{"formula": "tetragonal Ni₆IrCu", "sg": "P4/mmm, #123", "xc": "r2SCAN", "V/N [Å3/atom]": 11.2}
{"formula": "monoclinic NaPmBr₄", "sg": "P2/m, #10", "xc": "r²SCAN+rVV10", "V/N [Å3/atom]": 32.6}
{"formula": "orthorhombic SrYCuS₃", "sg": "Cmcm, #63", "xc": "r2SCAN", "V/N [Å3/atom]": 21.8}
{"formula": "triclinic KAg₂NiCl₈", "sg": "P1̄, #2", "xc": "r²SCAN+U+rVV10", "V/N [Å3/atom]": 25.4}
{"formula": "Ca4InGe3", "sg": "Pmm2", "xc": "r2SCAN", "V/N [Å3/atom]": 26.3}
{"formula": "hexagonal CeNi₅In", "sg": "P6₃/mmc, #194", "xc": "r2SCAN", "V/N [Å3/atom]": 14.3}
{"formula": "orthorhombic Nb₅As₃", "sg": "Pnma, #62", "experimental value": "volume 16.90 Å³/atom (diffraction)", "xc": "r2SCAN", "V/N [Å3/atom]": 17.1}
{"formula": "rhombohedral Sb₂TeI", "sg": "R3̄m, #166", "xc": "r²SCAN+rVV10", "V/N [Å3/atom]": 35.9}
{"formula": "tetragonal BaAu₂F₈", "sg": "I422, #97", "experimental value": "BaAu2F8 (I-4): volume 16.55 Å³/atom (diffraction)", "xc": "r2SCAN", "V/N [Å3/atom]": 18.4}
{"formula": "hexagonal Nb₄AuGaC₂", "sg": "P6̄m2, #187", "xc": "r2SCAN", "V/N [Å3/atom]": 14.7}
{"formula": "Cd2BrCl3", "sg": "Pm", "xc": "r²SCAN+rVV10", "V/N [Å3/atom]": 25.8}
{"formula": "LaPdAuIn2", "sg": "P4/nmm", "xc": "r2SCAN", "V/N [Å3/atom]": 23.6}
{"formula": "orthorhombic CaPdPt", "sg": "Imma, #74", "xc": "r2SCAN", "V/N [Å3/atom]": 18.7}
{"formula": "tetragonal Ti₉Ni₂Ru₁₈B₈", "sg": "P4/mbm, #127", "xc": "r2SCAN", "V/N [Å3/atom]": 12.3}
{"formula": "rhombohedral Ba₆IrPdAg₂", "sg": "R3, #146", "xc": "r2SCAN", "V/N [Å3/atom]": 42.3}
{"formula": "Sr2ScPt4Sn3", "sg": "P-4m2", "xc": "r2SCAN", "V/N [Å3/atom]": 23.1}
{"formula": "Sc4Ru7Ge6", "sg": "Im-3m", "xc": "r2SCAN", "V/N [Å3/atom]": 15.7}
{"formula": "monoclinic Ga₂VCl₈", "sg": "C2/c, #15", "xc": "r²SCAN+U+rVV10", "V/N [Å3/atom]": 25.1}
{"formula": "hexagonal LiMgGa₄", "sg": "P6̄m2, #187", "xc": "r2SCAN", "V/N [Å3/atom]": 17.8}
{"formula": "orthorhombic CaBiCrO₅", "sg": "Pbca, #61", "xc": "r²SCAN+U", "V/N [Å3/atom]": 14.6}
{"formula": "SbOF3", "sg": "P212121", "xc": "r2SCAN", "V/N [Å3/atom]": 13.2}
{"formula": "La2Pt6AlB", "sg": "I4mm", "xc": "r2SCAN", "V/N [Å3/atom]": 18.2}
{"formula": "tetragonal Y₂PdN₂", "sg": "I4/mmm, #139", "xc": "r2SCAN", "V/N [Å3/atom]": 15.1}
{"formula": "K2MgNpO6", "sg": "Fm-3m", "xc": "r2SCAN", "V/N [Å3/atom]": 13.7}